DFT results

Crystal & Space group & System & Theory & Remark & Result & experimental value \\
\hline
Mg$_2$ScN & R-3m & in the unit cell of Mg$_2$InN & PET-OMat-S (machine-learned potential) & - & B$_0$ 69 GPa & - \\
Cu2CdGeSe2Te2 & Fmm2 & - & HSE & doubtful: it includes the strain energy of another functional's geometry & formation energy from the elements -0.37 eV/atom & - \\
BaF$_2$ & P4/nmm & -1.5% axial strain in the [110] direction & DD-r2SCANH+SOC & - & theoretical lowest direct bandgap 11.24 eV & unstrained BaF2 (fluorite, Fm-3m): smallest direct gap = 11.0 eV (single crystal, Γ15-Γ1 interband transition, above exciton peak, reflection spectra) \\
ZnHg$_2$SSe$_2$ & P3m1 & at 6 gigapascals & HSE12s & - & density of states N(E) averaged over approximately E$_F$ ± 0.2 eV 0.268 states/eV per atom & - \\
ZnGeP$_2$ & Aem2 & - & sX-LDA & - & median optical transition energy 4.380 eV & - \\
C$_4$H$_5$N$_3$O$_2$ & P1 & at 2 gigapascals & EV93 & doubtful & effective mass of electrons 3.69 mₑ & - \\
PtPd$_3$Ni$_2$Si$_3$ & Amm2 & under biaxial strain of +1.5% in the (001) plane & WC & - & density of states N(E) averaged over approximately E$_F$ ± 0.2 eV 0.253 states/eV per atom & - \\
Ag$_3$BrI$_2$ & Imm2 & - & GGA-PBEsol & - & directionally averaged hole effective mass (harmonic mean) 0.400 mₑ; polycrystalline shear modulus in the Voigt-Reuss-Hill approximation 5.67 GPa; polycrystalline Young's modulus (Hill) 16.13 GPa; Poisson's ratio from the Hill-averaged bulk and shear moduli 0.423; speed of sound (longitudinal, polycrystalline) 2.724 km s⁻¹ & - \\
Cr$_4$ZrSe$_8$ & P-3m1 & under biaxial strain of +0.75% in the (0001) plane & SevenNet-0 (machine-learned potential) & - & strain energy 0.781 meV/atom; average in-plane stress (σ$_{xx}$ + σ$_{yy}$)/2 (tensile > 0) 0.768 GPa & - \\
LaScAl$_2$O$_6$ & P-3m1 & +0.5% axial strain in the [11-20] direction & HSE & - & theoretical lowest direct bandgap 5.285 eV; median optical transition energy 10.91 eV & - \\
ordered FeIn$_{0.2}$Al$_{0.8}$ & P4/mmm & - & PBEsol+DMFT & - & largest long-lived d-shell local moment in the paramagnetic state 1.382 μB; highest instantaneous on-site magnetic moment of the d electrons 2.062 μB; quasiparticle mass enhancement 2.423 & - \\
CaInCl$_3$ & R3m & - & PET-OMAD-S (machine-learned potential) & - & single-crystal elastic constant C44 14.97 GPa; Poisson's ratio from the Hill-averaged bulk and shear moduli 0.294; speed of sound (longitudinal, polycrystalline) 3.520 km s⁻¹; transverse elastic wave velocity in the polycrystal 1.903 km s⁻¹; elastic-constant Debye temperature T$_D$ 201.9 K & - \\
wurtzite LiBr & - & - & GGA-PBEsol & - & volume per atom 24.5 Å^3/atom & LiBr (Fm-3m): volume = 20.81 Å³/atom (diffraction) \\
LaPt3B & P4mm & - & RPA@r2SCAN & - & formation energy from the elements -0.89 eV/atom & - \\
Ag$_2$CuAl$_3$ & P3m1 & - & r²SCAN & - & volume per atom 15.5 Å^3/atom & - \\
HfGeO$_4$ & I4$_1$/a & biaxially strained by +2.4% in the (110) plane, cell otherwise fixed & r²SCAN & - & average nearest-neighbor distance 1.847 angstrom; distance from germanium to the closest atom in its first coordination shell 1.789 angstrom; longest Ge–neighbour distance in the first coordination sphere 1.799 angstrom & - \\